Compound; Space group; Case; measured; Theory; Remark; Result
Li2ScTaIr4; R-3m, No. 166; -; -; MACE-MPA-0 (machine-learned potential); without LO-TO splitting; top optical phonon 448 cm⁻¹
PtPdMn2; C2/m; -; -; DFT-PBEsol; not the ground state; volume 14.4 Å³ per atom
Pt7Ag; Fm-3m, No. 225; -; -; r2SCAN+SOC; -; energy of formation 0.00 eV per atom
Ga4P2AsSb; Cm; -; -; DFT-PBE; -; "lattice constant a 13.48 Å; lattice constant b 4.060 Å; lattice constant c 7.038 Å; density 4.704 g/cm³; mean distance to the nearest neighbour 2.435 Å; β of the conventional cell 100.0 °"
TiNiSi2; P4/mmm, No. 123; -; -; DFT-PBEsol; -; energy of formation -0.60 eV per atom
C16 Zr2Ni; I4/mcm; +0.8% biaxial strain in the (001) plane; -; EAM (force field); -; "energy relative to the unstrained cell 1.001 meV/atom; mean in-plane stress, positive in tension 1.138 GPa"
Zn2HfSnO6; R3, No. 146; -; -; MACE-MPA-0+D3(BJ) (machine-learned potential); -; energy of formation -2.30 eV per atom
ordered Si0.5Ge0.25Sn0.25; Cm, No. 8; -; -; PET-OMat-S (machine-learned potential); -; volume 24.6 Å³ per atom
HfZrTa2S8; P2/m; -; -; PBE+D3(BJ); -; volume 19.8 Å³ per atom
rock-salt TiN; Fm-3m; -; -; DFT-PBEsol; without LO-TO splitting; top optical phonon 536 cm⁻¹
ZrMoSiN; R3m, No. 160; -; -; MACE-MPA-0 (machine-learned potential); without LO-TO splitting; top optical phonon 356 cm⁻¹
Fe2C; Pnnm, No. 58; -1.5% biaxial strain in the (100) plane; unstrained Fe2C (χ, C2/c): saturation moment per atom 1.17 μB; BLYP; -; net moment 0.96 μB per atom
Mo3TlTe3; P63/m, No. 176; -2.4% uniaxial strain along [0001]; unstrained Mo3TlTe3 (P63/m): volume 25.20 Å³/atom (diffraction); DFT-PBEsol; -; volume 24.9 Å³ per atom
Sn2PtS3Se3; Cm, No. 8; +1.6% biaxial strain in the (001) plane; -; DFT (r2SCAN); -; calculated smallest direct gap 1.385 eV
Ga2AlN3; Cm, No. 8; -; -; DFT-PBEsol; -; hole mass (harmonic mean over directions) 0.521 m_e
Sn2SiGe3; P3m1, No. 156; -; -; PET-OMAD-S (machine-learned potential); -; "shear modulus (Hill average) 29.77 GPa; Young's modulus (Hill average) 75.74 GPa; elastic constant C11 96.31 GPa; elastic constant C12 39.57 GPa; elastic constant C13 27.44 GPa; elastic constant C33 117.2 GPa"
CaMnAsBi; I4/mmm, No. 139; -; -; DFT-PBEsol; -; largest spin moment on one atom 3.452 μB
α-PbO2-type SnO2; -; -; SnO2 (P42/mnm): volume 11.91 Å³/atom (diffraction); DFT-PBEsol; -; volume 12.0 Å³ per atom
Te; P4/mmm, No. 123; -; -; DFT-PBE; -; density of states within about 0.4 eV of the Fermi level 0.610 states/eV per atom
WSSe; -; two-dimensional crystal, +2% uniaxial strain in its plane, at right angles to a shortest lattice vector; -; DFT-PBEsol; -; electron affinity 3.79 eV
NbWO5; Amm2, No. 38; -; -; DFT (r2SCAN); -; density of states within about 0.2 eV of the Fermi level 0.412 states/eV per atom
ZrNb2MoN4; P-3m1; -2% biaxial strain in the (11-20) plane; -; PET-OMAD-S (machine-learned potential); -; "energy relative to the unstrained cell 15.45 meV/atom; mean in-plane stress, positive in tension -11.68 GPa"
AuCl; -; two-dimensional crystal; -; RPBE; -; ionization potential 5.78 eV
perovskite GdScO3; -; -1.5% biaxial strain in the (001) plane; unstrained GdScO3 (Pnma): volume 12.47 Å³/atom (diffraction); DFT-PBE; -; volume 12.6 Å³ per atom
MoReTe4; Cm, No. 8; -; -; DFT (LDA); -; density of states within about 0.2 eV of the Fermi level 0.393 states/eV per atom
Sb; Pm-3m; at 1 GPa; -; DFT-PBEsol; -; mean Fermi velocity 15.99 10⁵ m/s
TlGaBi2; P3m1, No. 156; -; -; SCAN; -; density of states within about 0.2 eV of the Fermi level 0.202 states/eV per atom
TaGeSi; P3212, No. 153; -; -; MACE-MPA-0 (machine-learned potential); -; volume 15.2 Å³ per atom
Ta2O5; I4/mmm, No. 139; at 20 GPa; Ta2O5 (rhombic) at ambient pressure: density 8.2 g/cm³; DFT-PBEsol; -; "lattice constant a 5.299 Å; lattice constant c 7.983 Å; density 6.547 g/cm³; mean distance to the nearest neighbour 1.844 Å; shortest distance from Ta to its first shell of neighbours 1.791 Å; longest distance from Ta to its first shell of neighbours 1.885 Å"
NaLaSn2O6; Pmm2, No. 25; -; -; DFT (LDA); -; energy of formation -2.46 eV per atom
8H-ZnS; P63mc; +1.5% uniaxial strain along [0001]; unstrained ZnS (8H, P63mc): band gap 3.83 eV; DFT-PBE; -; calculated smallest direct gap 1.958 eV
Mg2MoN2F; P-6m2, No. 187; -; -; revPBE; -; density of states within about 0.2 eV of the Fermi level 0.413 states/eV per atom